Simulation summary

ordered In0.4Al0.6N in R-3m, constrained to the In2Sc3N5 lattice
functional: PBEsol
mean nearest-neighbour distance: 2.247 Å
avg. NN distance at the Al site (6 neighbors): 2.210 Å

Li2CoMn3O8 in R3m
functional: PBEsol
largest atomic spin magnetic moment: 2.376 μB

SnGe2N4 in R3m, biaxial ε_∥ = +1.6%, (0001) plane
functional: PET-MAD-S 1.6 (machine-learned potential)
average volume per atom: 11 Å³/atom

HfSnO4 in Cmmm, +1% uniaxial strain along [100]
functional: LDA
calculated bandgap energy: 2.0 eV

tetragonal WO3 in P4/ncc
functional: PET-OMAD-S (machine-learned potential)
average volume per atom: 14 Å³/atom
observed: volume 13.74 Å³/atom (diffraction)

MgCuO2 in P3m1
functional: PBEsol
formation energy per atom: -1.6 eV/atom

Sc4YN5 in I4/mmm
functional: LDA
calculated bandgap energy: 0.0 eV

HfNi2Si2 in I4/mmm, biaxial ε_∥ = -0.8%, (001) plane
functional: PBE
lattice parameter a: 3.722 Å
length of lattice vector c: 9.771 Å
calculated density: 8.636 g/cc
mean nearest-neighbour distance: 2.386 Å
shortest center-to-vertex distance in the Si coordination polyhedron: 2.265 Å
first-shell Si bond distance (max.): 2.305 Å

ordered Ge1.5Si1.5N4 in P-6, biaxial ε_∥ = +1%, (0001) plane
functional: PBE+D3
ΔE vs. the undeformed cell: 3.199 meV/atom
direction-averaged in-plane stress σ_ip (positive for tension): 4.400 GPa

PbZnTe2 in R-3m
functional: SevenNet-l3i5 (machine-learned potential)
average volume per atom: 29 Å³/atom

YTaO4 in P-4m2
functional: PBEsol
calculated bandgap energy: 2.4 eV
observed: YTaO4 (P2/c): band gap 5.1 eV (powder, absorption edge and luminescence excitation)

ordered Mg0.5Zn0.5GeO3 in R3, P = 6 GPa
functional: PBEsol
average volume per atom: 10 Å³/atom

TiIr3O8 in C2/m, P = 2.5 GPa
functional: PBEsol
average volume per atom: 10 Å³/atom

NbNF in Pmn21
functional: r2SCAN
remark: doubtful
length of lattice vector c: 4.799 Å

NbW2MoS5Te3 in Pm, biaxial ε_∥ = -1%, (001) plane
functional: r2SCAN+D3(BJ)
average volume per atom: 21 Å³/atom

Sn2Ge3 in Cm, +1.5% biaxial strain in the (001) plane
functional: GFN1-xTB (tight binding)
ΔE vs. the undeformed cell: 3.677 meV/atom
direction-averaged in-plane stress σ_ip (positive for tension): 1.390 GPa